Calculated properties

| Crystal | Space group | Case | Method | Remark | Result | measured |
|---|---|---|---|---|---|---|
| NbW7C8 | Fm-3m | - | PET-OMat-S (machine-learned potential) | - | volume 10.6 Å³ per atom | - |
| Co2 Fe3 Ni1 | Cmmm | - | MACE-MPA-0 (machine-learned potential) | doubtful: it relaxed to a cell whose proportions differ from the given one's by over 8% | lowest optical phonon at the zone centre (negative if imaginary) 90.97 cm⁻¹ | - |
| Mo1 S3 Te1 W1 | P3m1 | Se atom occupying a S lattice site (site 5 of 6), 1 in every 18 substituted | PBE+D3(BJ) | - | substitution energy 0.40 eV | - |
| corundum-type indium oxide (0001) | - | 7.3 Å thick film | PBEsol | - | electron affinity 5.16 eV | In2O3 (Ia-3): electron affinity = 4.5 eV |
| magnesium metasilicate (MgSiO3) | C2/m | - | RPBE | - | volume 10.7 Å³ per atom | MgSiO3 (Pbca): volume = 10.41 Å³/atom (diffraction) |
| herzenbergite (tin monosulfide) | - | (010) facet, 4.0 Å thick film | PBE | - | mean distance to the nearest neighbour 2.557 Å; distance between the film's outermost nuclei 1.811 Å; shortest distance between two atoms 2.557 Å | - |
| CoPtSi4 | R-3m | (11-20) surface, 5.8 Å film | PBEsol | - | surface energy 1.63 J/m² | - |
| In1 S1 Se2 Y1 | R3m | two-dimensional (2D) nanosheet, 2 layers thick | HSE06@PBE | - | calculated smallest direct gap 2.054 eV | - |